{"compound": "huntite-type YGa3(BO3)4", "space_group": "No. 155", "method": "hybrid DFT (HSE06)", "volume per atom [Å3/atom]": 9.6}
{"compound": "CsLiSO4", "space_group": "P31c", "method": "r²SCAN0", "total magnetic moment per atom [μ_B/atom]": 0.00}
{"compound": "Mn2Ir2Al", "space_group": "R-3m", "method": "DFT (r2SCAN)", "crystallographic density Dx [g cm⁻³]": 12.50, "E_hull (compound itself excluded from the hull) [meV atom⁻¹]": 46, "E_coh [eV/atom]": 5.48, "DOS at the Fermi level [per eV per atom]": 0.50}
{"compound": "monoclinic Ba3Er2O6", "space_group": "No. 12", "method": "hybrid DFT (HSE06)", "crystallographic density Dx [g cm⁻³]": 6.87, "E_hull (compound itself excluded from the hull) [meV atom⁻¹]": 192}
{"compound": "orthorhombic Ti2SnSb3", "space_group": "No. 63", "method": "DFT (r2SCAN)", "theoretical bandgap energy [eV]": 0.00}
{"compound": "PbTaO4", "space_group": "Cc", "method": "r²SCAN+rVV10", "crystallographic density Dx [g cm⁻³]": 9.40, "E_hull (compound itself excluded from the hull) [meV atom⁻¹]": 28, "E_coh [eV/atom]": 6.14}
{"compound": "orthorhombic SrCo2AsN", "space_group": "No. 63", "method": "DFT (r2SCAN)", "total magnetic moment per atom [μ_B/atom]": 0.00}
{"compound": "orthorhombic HgIBr", "space_group": "No. 33", "method": "r²SCAN+rVV10", "formation energy per atom [eV/atom]": -0.42}
{"compound": "Ni3Cu", "space_group": "P4/nmm", "method": "DFT (r2SCAN)", "remark": "the magnetic order is undecided", "total magnetic moment per atom [μ_B/atom]": 0.51}
{"compound": "cubic NiOsAl2", "space_group": "No. 225", "method": "DFT (r2SCAN)", "formation energy per atom [eV/atom]": -0.57}
{"compound": "trigonal Li2Be6GeN6", "space_group": "No. 162", "method": "DFT (r2SCAN)", "formation energy per atom [eV/atom]": -0.89}
{"compound": "monoclinic K10I9", "space_group": "No. 12", "method": "hybrid DFT (HSE06)", "theoretical minimum direct band gap [eV]": 1.66}
{"compound": "beta-SrSi2", "method": "the RPA on formation and cohesion (on PBEsol's orbitals)", "RPA formation energy [eV/atom]": -0.36, "RPA atomization energy per atom [eV/atom]": 3.76, "measured": "formation enthalpy = -0.4177 eV/atom (298 K, Knudsen effusion mass spectrometry and weight loss)"}
{"compound": "trigonal TlAsTeO6", "space_group": "No. 149", "method": "DFT (r2SCAN)", "crystallographic density Dx [g cm⁻³]": 5.99, "E_coh [eV/atom]": 3.84}
{"compound": "BiAsPoO2", "space_group": "P21/c", "method": "r²SCAN+rVV10", "volume per atom [Å3/atom]": 21.9}
{"compound": "Bi2O3", "space_group": "Cm", "method": "hybrid DFT (HSE06)", "theoretical minimum direct band gap [eV]": 2.54, "measured": "Bi2O3 (β, tetragonal, P-421c): band gap = 2.58 eV"}
{"compound": "orthorhombic GdFe4Zn2Al6", "space_group": "No. 71", "method": "DFT (r2SCAN)", "crystallographic density Dx [g cm⁻³]": 5.84, "E_coh [eV/atom]": 3.93, "DOS at the Fermi level [per eV per atom]": 0.452}
{"compound": "CaO3(BrO3)", "space_group": "P21/m", "method": "hybrid DFT (HSE06)", "theoretical bandgap energy [eV]": 3.28}
{"compound": "orthorhombic Mg2SiS4", "space_group": "No. 31", "method": "DFT (r2SCAN)", "crystallographic density Dx [g cm⁻³]": 2.08, "E_hull (compound itself excluded from the hull) [meV atom⁻¹]": 63, "E_coh [eV/atom]": 4.11}
{"compound": "ZrBeB", "space_group": "P-6m2", "method": "DFT (r2SCAN)", "volume per atom [Å3/atom]": 11.8}
{"compound": "rhombohedral Ni3Te2S2", "space_group": "No. 167", "method": "DFT (r2SCAN)", "total magnetic moment per atom [μ_B/atom]": 0.00}
{"compound": "monoclinic Sr5La2Mn2O10", "space_group": "No. 6", "method": "r²SCAN+U", "maximum local magnetic moment [μ_B]": 4.00, "magnetization [T]": 0.00, "min(E_non-FM) − EFM [meV per magnetic atom]": -78}
{"compound": "triclinic RbIn2NbSe6", "space_group": "No. 1", "method": "r²SCAN+rVV10", "theoretical bandgap energy [eV]": 1.51}
{"compound": "cubic Ba2HfGeO6", "space_group": "No. 225", "method": "hybrid DFT (HSE06)", "formation energy per atom [eV/atom]": -2.85}
{"compound": "cubic LaSe3", "space_group": "No. 221", "method": "DFT (PBE)", "total magnetic moment per atom [μ_B/atom]": 0.00}
{"compound": "monoclinic Ag3CoF6", "space_group": "No. 12", "method": "r²SCAN+U", "volume per atom [Å3/atom]": 15.0}
{"compound": "LiAlSnSe4", "space_group": "I-4", "method": "r²SCAN+rVV10", "volume per atom [Å3/atom]": 26.1}
{"compound": "orthorhombic K2BaTiSe4", "space_group": "No. 70", "method": "DFT (PBE)", "total magnetic moment per atom [μ_B/atom]": 0.00}
{"compound": "CsCrCl3", "space_group": "C2/c", "method": "r²SCAN+U+rVV10", "maximum local magnetic moment [μ_B]": 3.42, "magnetization [T]": 0.00, "min(E_non-FM) − EFM [meV per magnetic atom]": -44, "measured": "CsCrCl3 (phase not stated): ordered moment = 3.2 μB (for Cr, neutron diffraction)"}
{"compound": "tetragonal RbTaN2Br6", "space_group": "No. 119", "method": "r²SCAN+rVV10", "volume per atom [Å3/atom]": 29.2}
{"compound": "orthorhombic MnSb2", "space_group": "No. 24", "method": "r²SCAN+rVV10", "volume per atom [Å3/atom]": 28.0}
{"compound": "trigonal BaCaMg4Sb4", "space_group": "No. 164", "method": "hybrid DFT (HSE06)", "theoretical bandgap energy [eV]": 1.32}